Simulation summary

When AcGaN (R-3m) is calculated with r2SCAN+rVV10, the bulk modulus is 90 GPa.
When tetragonal BeCd4Se5 (I-4) is calculated with AMSET without the carriers' screening of phonons (r2SCAN's bands fitted to HSE06's, with spin-orbit coupling), the share of polar phonons in the pure crystal's scattering of electrons at 900 K is 96 %, the ratio of the best axis's peak power factor with electrons at 900 K by AMSET to the worst axis's at that doping is 1.0, the peak power factor with electrons at 900 K by AMSET along the best axis is 4.5 μW/(cm K²), the conductivity with 10¹⁹ electrons per cm³ at 900 K by AMSET is 99 S/cm and the mobility with 10¹⁹ electrons per cm³ at 900 K by AMSET is 62 cm²/(V s).
When NaGeSbTe3 (P3m1) is calculated with HSE06 hybrid DFT, the computed least direct gap is 1.38 eV.
When orthorhombic Dy2TeSe2 (Pnma) is calculated with HSE06 hybrid DFT (remark: 4f levels left out), the computed band gap is 0.88 eV.
We ran r2SCAN meta-GGA on tetragonal OsZr4 (I4/m) and found that its formation energy is -0.24 eV/atom.
We ran r2SCAN+rVV10 on cubic ZnO (F-43m) (remark: without LO-TO splitting) and found that its highest zone-center phonon frequency is 398 cm-1. In the lab, ZnO (P63mc) shows a highest zone-centre phonon of 551.7 cm⁻¹ (single crystal, 10 K, inelastic neutron scattering).
We ran r2SCAN meta-GGA on orthorhombic Sc4S3 (Cmmm) and found that its plasma energy in r2SCAN is 2.92 eV, its resistivity at 300 K of a square wire 8 nm wide in r2SCAN is 57.1 μΩ cm, its phonon-limited resistivity at 77 K by Ziman's formula in r2SCAN is 5.72 μΩ cm, its Drude lifetime of the electrons at 300 K in r2SCAN is 12.2 fs, its rise of the phonon-limited resistivity with temperature at 300 K in r2SCAN is 0.382 % per K and its ratio of the highest to the lowest resistivity by direction in r2SCAN is 1.86.
When orthorhombic CuGeAsS (Pca21) is calculated with r2SCAN meta-GGA, the electronic permittivity is 13.31.